DFT results

According to HSE06, Y2AgF8 in C2/m, No. 12 has a lowest Γ-point phonon frequency excluding acoustic modes (imaginary reported as negative) of 66.80 cm-1. According to HSE06, MnIrCoSi in F-43m, No. 216 (at 12 GPa) has an atomic volume of 11.9 A^3/atom. At the r²SCAN+D3(BJ) level, LiInSSe in I212121 (+3% uniaxial strain along [100]) shows a calculated VBM–CBM gap of 2.42 eV. At the SevenNet-0 (machine-learned potential) level, Sb2CrO2Se3 in I4/mmm, No. 139 shows an atomic volume of 18.3 A^3/atom. At the LAK level, Be2Pb2P3Sb in C2, No. 5 (remark: doubtful: it includes the strain energy of another functional's geometry) shows an enthalpy of formation of 0.02 eV per atom. At the evGW0@r²SCAN level, AgAu2PSe4 in I222 (at 1.5 GPa) shows a calculated VBM–CBM gap of 1.79 eV. According to rVV10, SrThBr6 in C2/m, No. 12 has a calculated Eg (direct) of 3.678 eV. At the LDA level, CaMgSe2 in P4/mmm, No. 123 shows a conduction-band effective mass of 0.27 m_e. According to PBEsol, Ba2GaTaO6 in Fm-3m, No. 225 (remark: doubtful) has a conduction-band effective mass of 1.14 m_e. According to HISS, Zn3GaAlSe6 in R3m, No. 160 has a calculated Eg (direct) of 0.441 eV and a hole conductivity effective mass (directional harmonic mean) of 0.324 m_e. At the PBEsol level, BaCu2HfSe4 in I222, No. 23 shows a conduction-band effective mass of 0.48 m_e. According to MACE-MPA-0 (machine-learned potential), mercury(II) molybdate in C2/c, No. 15 (-1.2% biaxial strain in the (100) plane) has an atomic volume of 14.7 A^3/atom. In the lab, unstrained HgMoO4 (C2/c) shows a volume of 13.58 Å³/atom (diffraction).